First-principles data

Crystal & Space group & Method & Result & observed \\
\hline
monoclinic MnFeF6 & No. 14 & DFT-PBE & formation energy from the elements -2.29 eV per atom & - \\
monoclinic YHg3Br6 & No. 12 & r²SCAN+rVV10 & net magnetic moment μ 0.00 μB per atom & - \\
CsVMo2O8 & P-3m1 & r²SCAN+U & formation energy from the elements -2.18 eV per atom & - \\
tetragonal Ba4Bi2Te & No. 139 & DFT-HSE06 & calculated direct band gap 0.34 eV; ρ_calc 4.97 g cm⁻³; signed distance to the hull of all other phases (positive above) 292 meV atom⁻¹ & - \\
Rb2LiYP2 & P-4m2 & a fit to the RPA's screening (on r²SCAN's bands) & inverse range of the dielectric screening 1.15 Å⁻¹ & - \\
Ca2BN2Cl & Pnma & DFT-PBEsol & net magnetic moment μ 0.00 μB per atom & - \\
monoclinic ordered YSe1.5S0.5 & No. 7 & DFT-r2SCAN & ρ_calc 5.49 g cm⁻³; signed distance to the hull of all other phases (positive above) 54 meV atom⁻¹; energy of cohesion 4.97 eV per atom & - \\
orthorhombic Mo2CoP2 & No. 62 & DFT-r2SCAN & formation energy from the elements -0.43 eV per atom & - \\
tetragonal Ba2LaReO6 & No. 87 & DFT-HSE06 & calculated energy gap 0.99 eV & - \\
MgTi2N2Cl4 & C2/m & r²SCAN+rVV10 & ρ_calc 2.63 g cm⁻³; signed distance to the hull of all other phases (positive above) 181 meV atom⁻¹; energy of cohesion 4.76 eV per atom & - \\
monoclinic LiNiO2 & No. 12 & r²SCAN+U & formation energy from the elements -1.50 eV per atom & LiNiO2 (R-3m): formation enthalpy -593.2 kJ/mol (powder, 298 K, high-temperature oxide melt drop solution calorimetry) \\
VMo2N3 & P-6m2 & DFT-r2SCAN & ρ_calc 8.28 g cm⁻³; energy of cohesion 5.80 eV per atom; DOS at the Fermi level 0.46 per eV per atom & - \\
tetragonal Li3MgCd2P3 & No. 119 & DFT-r2SCAN & volume per atom 18.5 Å³ per atom & - \\
orthorhombic K2MnS2 & No. 72 & r²SCAN+rVV10 & volume per atom 26.1 Å³ per atom & volume 27.06 Å³/atom (diffraction) \\
rhombohedral VMoO3 & No. 148 & r²SCAN+U & net magnetic moment μ 0.00 μB per atom & - \\
LiScHfO4 & I-4m2 & DFT-r2SCAN & optical dielectric constant calculated with r2SCAN 3.89 & - \\